First-principles data

1. Ba2ZrNbO6 in R-3m, no. 166: r²SCAN density 6.15 g/cm³, energy above competing phases 126 meV/atom, cohesive energy 6.55 eV/atom
2. MnFeSi in Pnma, (012) surface: r²SCAN surface energy 2.1 J/m2
3. Li3Zr12O8N8 in P2/m: r²SCAN bulk modulus 131 GPa
4. CoAl2O4 in Pnma: r²SCAN+U+rVV10 calculated band gap 3.4 eV [expt.: CoAl2O4 (Fd-3m): band gap 3.9 eV (powder, nanostructure, diffuse reflectance)]
5. Mg3NiO4 in Pm-3m, no. 221: r²SCAN+U+rVV10, without spin-orbit coupling, at 300 K density-of-states mass of the electrons 3.24 mₑ, density-of-states mass of the holes 12.02 mₑ
6. Ga4AsP3(100) surface in P-43m, no. 215: the study of adsorption in HSE06 (starting from r²SCAN's structures) adsorption energy of H by HSE06 0.03 eV
7. CoNi3Si8 in Pm-3m: r²SCAN density 4.98 g/cm³, energy above competing phases -18 meV/atom, cohesive energy 5.07 eV/atom, states at Fermi level 0.14 per eV per atom
8. Ni5Cu6Ga in P63: r²SCAN (remark: the magnetic order is undecided) magnetic moment 0.1 μB/atom